Calculated properties

crystal & symmetry & system & theory & remark & result & observed \\
\hline
intermetallic Sc$_{2}$NbPt$_{6}$Ni$_{3}$ & C2/m & - & SevenNet-l3i5 (machine-learned potential) & - & atomic volume 15 Å3/atom & - \\
intermetallic CaCuAl$_{6}$ & P4/mmm & - & DFT-r2SCAN & - & atomic volume 19 Å3/atom & - \\
ruthenium aluminum silicide Ru$_{2}$AlSi$_{2}$ & P$\bar{3}$m1 & - & r2SCAN+rVV10 & - & electronic DOS in a window of about ±0.2 eV centered on the Fermi energy 0.559 states/eV per atom & - \\
BaHf2As2 & I4/mmm & - & DFT-HSE06 & - & theoretical VBM–CBM gap 0.0 eV & - \\
intermetallic MgScCu & I4mm & - & optPBE-vdW & - & theoretical VBM–CBM gap 0.0 eV & - \\
ordered Mo$_{0.5}$W$_{0.5}$Fe$_{4}$ & Cmmm & - & DFT-PBEsol & doubtful: it relaxed to a cell whose proportions differ from the given one's by over 8% & bulk modulus B$_{0}$ 234 GPa & - \\
intermetallic ZrTaGa & Imma & - & rMS-RPBEl & - & atomic volume 19 Å3/atom & - \\
AlGaBN$_{3}$ & Imm2 & - & DFT-r2SCAN & without LO-TO splitting & highest optical phonon frequency at Γ 977 cm⁻¹ & - \\
ordered Al$_{0.5}$In$_{0.5}$O & I4mm & -2% [110] uniaxial strain & DFT-r2SCAN & without LO-TO splitting & highest optical phonon frequency at Γ 681 cm⁻¹ & - \\
BaGa2B2O7 & R32 & - & RS-DDH & - & theoretical VBM–CBM gap 7.7 eV & - \\
Ba$_{2}$Te$_{2}$SeS & P1 & +2.4% biaxial strain in (001), no Poisson relaxation & evGW0@r2SCAN & - & theoretical VBM–CBM gap 2.2 eV & - \\
Al$_{5}$GaAs$_{5}$Sb & P3m1 & - & HISS & - & theoretical VBM–CBM gap 1.3 eV & - \\
W2CrSi2C5 & P3m1 & - & SevenNet-l3i5 (machine-learned potential) & - & atomic volume 11 Å3/atom & - \\
intermetallic TaIr$_{2}$In & I4/mmm & - & r2SCAN+SOC & - & ΔE$_{f}$ -0.5 eV/atom & - \\
HfBaAs$_{2}$O$_{8}$ & C2/m & - & AM05 & doubtful & conduction-band effective mass 0.94 m0 & - \\
calcium titanium fluoride CaTiF$_{5}$ & C2/c & - & DFT-r2SCAN & - & atomic volume 15 Å3/atom & volume 14.94 Å³/atom (293 K, diffraction) \\
AlBN$_{2}$ & P$\bar{4}$m2 & -3% [100] uniaxial strain & rVV10 & - & atomic volume 8 Å3/atom & - \\
VZr3Ti2N6 & P-3m1 & - & r2SCAN+SOC & - & electronic DOS in a window of about ±0.4 eV centered on the Fermi energy 0.479 states/eV per atom & - \\
LaOH & R$\bar{3}$m & - & DFT-r2SCAN & - & static k value 16 & - \\
TiTa4 & R-3m & -3.6% biaxial strain in the (0001) plane, other dimensions held & HISS & without LO-TO splitting & highest optical phonon frequency at Γ 212 cm⁻¹ & - \\
TiVSiC$_{3}$ & P3m1 & - & PET-OMat-S (machine-learned potential) & - & lowest Γ-point phonon frequency excluding acoustic modes (imaginary reported as negative) 101.1 cm⁻¹ & - \\
GaLiSSe & Cm & - & r2SCAN+D3(BJ) & - & conduction-band effective mass 0.48 m0 & - \\
Al$_{2}$BAs$_{3}$ & P3m1 & (0001) plane strained biaxially by +1% & PBEsol+D3 & - & theoretical smallest direct gap 0.368 eV & - \\
intermetallic ScY$_{3}$Ag$_{2}$ & P4/mmm & same cell size and shape as LaY$_{3}$Ag$_{2}$ & DFT-HSE06 & - & theoretical VBM–CBM gap 0.0 eV & - \\
intermetallic RhZn$_{2}$Ga & P6$_{3}$/mmc & - & PET-OMat-S (machine-learned potential) & without LO-TO splitting & highest optical phonon frequency at Γ 249 cm⁻¹ & - \\
Al$_{5}$InAs$_{3}$P$_{3}$ & P3m1 & - & WC & - & theoretical VBM–CBM gap 0.6 eV & - \\
zirconium tantalum vanadium germanide ZrTaV$_{2}$Ge$_{2}$ & P4mm & - & DFT-PBEsol & - & second-order elastic constant C$_{33}$ 351.8 GPa; second-order elastic constant C$_{44}$ 84.93 GPa; unscreened plasma energy averaged over polarisation directions 3.626 eV; ab-plane unscreened plasma frequency 3.953 eV; bare c-axis plasma frequency ω$_{p}$,c 2.861 eV; orientation-averaged ρλ product 16.05 10⁻¹⁶ Ω m² & - \\
NiGeO3 & R3c & - & PET-OMat-S (machine-learned potential) & not the ground state & lowest Γ-point phonon frequency excluding acoustic modes (imaginary reported as negative) 184.1 cm⁻¹ & - \\
Sc2HfCu2 & P-3m1 & - & DFT-r2SCAN & - & atomic volume 19 Å3/atom & - \\
AuPS$_{2}$ & Cm & +2.4% [001] uniaxial strain & DD-RSH-CAM+SOC & - & theoretical smallest direct gap 1.100 eV & - \\
MoZrSe$_{3}$Te & P3m1 & at 1 gigapascals & PBEsol+DMFT & - & maximum dynamically screened moment of a d shell in the paramagnetic state 0.050 μ_B; largest instantaneous d-electron local moment 1.789 μ_B; mass enhancement factor 1.002 & - \\
TiSi$_{2}$C$_{3}$ & P6$_{3}$mc & - & GLLB-SC & - & conduction-band effective mass 1.35 m0 & - \\